r2SCAN+rVV10 predicts that YMg<sub>3</sub>AsP<sub>2</sub> (#12) has an E<sub>f</sub> of -1.01 eV atom⁻¹. PBEsol+DMFT at 600 K with a fixed double counting, paramagnetic gives Mn<sub>3</sub>Pt (#115) (double counting: fixed, kelvin: 600) a band gap of the paramagnetic state from DMFT of 0.0 eV, a maximum persistent local magnetic moment along one axis in the paramagnetic state (DMFT) of 3.70 Bohr magnetons and a largest instantaneous local magnetic moment along one axis from DMFT of 3.82 Bohr magnetons. Measurements on Mn3Pt (cubic L1_2, Pm-3m) find a band gap of 0 eV (metallic, no gap). DFT-r2SCAN gives ScMoN<sub>2</sub> (#194) a net magnetic moment μ of 0.00 μB per atom. DFT-r2SCAN predicts that Y<sub>3</sub>O<sub>5</sub> (#5) (remark: the magnetic order is undecided) has a largest atomic magnetic moment of 0.32 Bohr magnetons, a μ<sub>0M</sub> of 0.02 T and an energy gain of the FM state over the most stable alternative spin configuration of 0.0 meV per magnetic atom. r2SCAN+U+rVV10 predicts that YBiCoO6 (P21/c) has a net magnetic moment μ of 0.00 μB per atom. DFT-r2SCAN gives Sr2LaTi3H3O6 (P63/mmc) a mass density of 5.01 g/cm³, an energy relative to competing phases of 76 meV per atom, an E<sub>coh</sub> per atom of 5.51 eV atom⁻¹ and a density of states at the Fermi energy of 0.16 per eV per atom. DFT-r2SCAN predicts that LaZnO<sub>2</sub> (#129) has a volume per atom of 14.5 Å³ per atom. r2SCAN+rVV10 predicts that InAlSe<sub>2</sub> (#15) has a rigidity modulus of 14 GPa and a Young's modulus of 36 GPa.